LaSnSbS6 (P312, No. 149) | GGA-PBEsol | hole mass (harmonic mean over directions) 1.390 m_e | shear modulus (Hill average) 19.02 GPa | Young's modulus (Hill average) 51.85 GPa | elastic constant C11 101.5 GPa | elastic constant C12 60.83 GPa
rock-salt ZrN (Fm-3m), +6.75% shear strain between [001] and [110] | rVV10 | density of states within about 0.2 eV of the Fermi level 0.335 states/eV per atom | mean Fermi velocity 9.688 10⁵ m/s | shear stress 7.516 GPa
gamma′-Pt3Al, (001) in-plane biaxial strain of -1.2% | GGA-PBEsol | lowest optical phonon at the zone centre (negative if imaginary) 105.2 cm⁻¹
TaNbRu (Fmm2) | LDA (remark: doubtful: it includes the strain energy of another functional's geometry) | energy of mixing from Ta2Ru and Nb2Ru in the I4/mmm structure -2.152 meV/atom
gold gallium aluminum oxide (Au2GaAlO4) (Pnnm, No. 58) | PBE0 | theoretical smallest direct gap 2.216 eV
Cd2SeS (P-4m2), 3 + 3 superlattice | HSE06 | theoretical band gap 1.7 eV
molybdenum ruthenium rhodium silicide (Mo2Ru3RhSi2) (I4mm, No. 107) | r²SCAN | volume 13 Å³/atom
Nb3Ru6In2Ga intermetallic (Immm, No. 71) | r²SCAN | density of states within about 0.4 eV of the Fermi level 0.191 states/eV per atom | highest zone-centre vibration of the computed cell 242.2 cm⁻¹ | energy of mixing from NbRu2Ga and NbRu2In in the Fm-3m structure 7.597 meV/atom
Heusler Co2MnGa (Fm-3m), +1.6% uniaxial strain along [110] | optB86b-vdW | density of states within about 0.2 eV of the Fermi level 0.595 states/eV per atom | mean Fermi velocity 1.832 10⁵ m/s | spin polarisation near the Fermi level 72.17 % | largest spin moment on one atom 2.694 μB; vs experimental value: unstrained Co2MnGa (L21, Fm-3m): ordered moment 3 μB (for Mn)
rock-salt SrO (Fm-3m), -1.6% uniaxial strain along [111] | GGA-PBEsol | volume 17 Å³/atom; vs experimental value: unstrained SrO (Fm-3m): volume 17.18 Å³/atom (diffraction)
copper rhodium selenide (CuRhSe2) (R-3m, No. 166) | r²SCAN | volume 17 Å³/atom
Ca2SF2 (P-3m1, No. 164) | r²SCAN | lattice constant a 3.916 Å | lattice constant c 6.498 Å | density 2.890 g/cm³ | mean distance to the nearest neighbour 2.435 Å | shortest distance from S to its first shell of neighbours 2.817 Å | longest distance from S to its first shell of neighbours 2.817 Å